DFT results

r²SCAN+D4 run on Na2Mg(CO3)2 in R-3 finished: lattice parameter along the a axis = 4.924 angstrom, c-axis lattice parameter = 16.195 angstrom [experimental value: a = 4.939, c = 16.382 Å (single crystal, synchrotron single-crystal XRD)]